DFT-PBEsol gives MoNbTiSi<sub>6</sub> in P2, monoclinic ((001) biaxial strain, ε<sub>∥</sub> = +2.25%, ε<sub>⊥</sub> = 0) a density of states within about 0.2 eV of the Fermi level of 0.345 states/eV per atom, an energy relative to the unstrained cell of 19.83 meV/atom and a mean in-plane stress, positive in tension of 9.941 GPa.
DFT-PBE gives Ga<sub>7</sub>Ni<sub>8</sub>Co<sub>8</sub>Zr<sub>6</sub> in Fm-3m, cubic a volume of 13.6 Å³/atom.
DFT-PBEsol gives a two-dimensional crystal of BiSBr (bismuth sulfide bromide) (remark: doubtful: the k-points may have missed a band edge, or a crossing of bands) an ionization energy of 6.69 eV.
DFT-PBE predicts that SnHg<sub>3</sub>Ca<sub>2</sub> in R-3m, rhombohedral has a density of 8.174 g/cm³, a mean distance to the nearest neighbour of 3.182 Å, a lattice constant a of 5.939 Å, a lattice constant c of 15.97 Å and a mean distance from the Sn site to its 6 nearest neighbours of 3.166 Å.
DFT-HSE06 gives a two-dimensional crystal of Sb<sub>2</sub>PCl<sub>2</sub>I a calculated smallest direct gap of 1.652 eV.
PBE+D3(BJ) gives HgZnI<sub>4</sub> in P-4m2, tetragonal a lattice constant a of 4.253 Å, a lattice constant c of 12.52 Å, a density of 5.672 g/cm³, a mean distance to the nearest neighbour of 2.735 Å, a shortest distance from I to its first shell of neighbours of 2.647 Å and a longest distance from I to its first shell of neighbours of 2.823 Å.
DFT-PBE gives C54 titanium disilicide in Fddd, orthorhombic (-0.5% [001] uniaxial strain) a lattice constant a of 4.812 Å, a lattice constant b of 8.269 Å, a lattice constant c of 8.514 Å, a density of 4.079 g/cm³, a mean distance to the nearest neighbour of 2.533 Å and a shortest distance from Ti to its first shell of neighbours of 2.548 Å. Experimentally, TiSi2 (Fddd) has a = 4.8, b = 8.27, c = 8.55 Å (quoted from Rosenkranz and Frommeyer, on the paper's own axes). Experimentally, unstrained TiSi2 (Fddd) has a density of 4.043 g/cm³.
DFT-PBEsol gives NiCo<sub>4</sub>Ru<sub>5</sub> in P4/mmm, tetragonal (fixed Fe<sub>5</sub>Co<sub>4</sub>Ni cell) a mean distance to the nearest neighbour of 2.423 Å and a mean distance from the Ru site to its 8 nearest neighbours of 2.425 Å.
revPBE gives Co<sub>2</sub>VSi<sub>6</sub> in P-3m1, trigonal a calculated band gap of 0.00 eV.
DFT-PBEsol gives InB<sub>2</sub>N<sub>3</sub> in C2/m, monoclinic a density of 4.247 g/cm³, a mean distance to the nearest neighbour of 1.557 Å, a lattice constant b of 2.664 Å, a β of the conventional cell of 123.2 ° and a mean distance from the In site to its 5 nearest neighbours of 2.256 Å.
rVV10 gives Cd<sub>6</sub>Sn<sub>2</sub>Se<sub>5</sub>Te<sub>3</sub> in Pm, monoclinic a mean distance from the Cd site to its 3 nearest neighbours of 2.928 Å.
PBE+U gives HfFeRbF<sub>7</sub> in Cmcm, orthorhombic a largest spin moment on one atom of 3.800 μB.
DFT (LDA) predicts that LiC in Immm (-2.25% biaxial strain in the (100) plane) has a volume of 10.6 Å³/atom. In the lab, unstrained LiC (Immm) shows a volume of 11.99 Å³/atom (diffraction).
DFT-PBEsol gives ZrErC<sub>4</sub> in Pmmm, orthorhombic a density of 8.311 g/cm³, a mean distance to the nearest neighbour of 1.887 Å, a lattice constant a of 2.705 Å, a lattice constant b of 3.682 Å, a lattice constant c of 6.148 Å and a mean distance from the Zr site to its 12 nearest neighbours of 2.409 Å.
MACE-MPA-0 (machine-learned potential) gives TaBiBa<sub>2</sub>Se<sub>6</sub> in Fm-3m, cubic a volume of 31.6 Å³/atom.
DFT-PBEsol gives Ti<sub>3</sub>SrBa<sub>2</sub>O<sub>9</sub> in P4/mmm, tetragonal an energy of formation of -3.27 eV/atom.
PET-MAD-S 1.6 (machine-learned potential) gives delta-SnAu (-3% (11-20) biaxial strain) a volume of 22.4 Å³/atom. Measurements on unstrained SnAu (P63/mmc) find a volume of 22.35 Å³/atom (diffraction).
DFT-PBEsol gives B2 GaNi a density of 8.980 g/cm³, a mean distance to the nearest neighbour of 2.489 Å, a lattice constant a of 2.874 Å and a mean distance from the Ga site to its 8 nearest neighbours of 2.489 Å. Experimentally, it has a = 2.896 Å.
HSE06@PBE predicts that In2GaAlN4 in No. 6 has a calculated band gap of 1.84 eV.
DFT-PBE gives Ti<sub>2</sub>BaSrO<sub>6</sub> in Amm2, orthorhombic an energy of formation of -3.15 eV/atom.
PET-OMAD-S+D3(BJ) (machine-learned potential) gives Ga4TeSeS2 in No. 156 a lowest optical phonon at the zone centre (negative if imaginary) of 23.10 cm⁻¹.
DFT-PBEsol predicts that VNb<sub>2</sub>N<sub>3</sub> in C2/m, monoclinic ((001) biaxial strain, ε<sub>∥</sub> = +3%, ε<sub>⊥</sub> = 0) has a density of states within about 0.4 eV of the Fermi level of 0.327 states/eV per atom, an energy relative to the unstrained cell of 40.47 meV/atom and a mean in-plane stress, positive in tension of 20.85 GPa.
DFT-r2SCAN gives V<sub>2</sub>O<sub>5</sub> (vanadium(V) oxide) in I4/mmm, tetragonal (remark: doubtful: it includes the strain energy of another functional's geometry) an energy of formation of -2.24 eV/atom. Measurements on V2O5 (Pmmn) find a formation enthalpy of -1551 kJ/mol (powder, 298 K, standard enthalpy quoted from the CRC Handbook).
WC gives W<sub>3</sub>TaCN<sub>3</sub> in P3m1, trigonal a calculated band gap of 0.00 eV.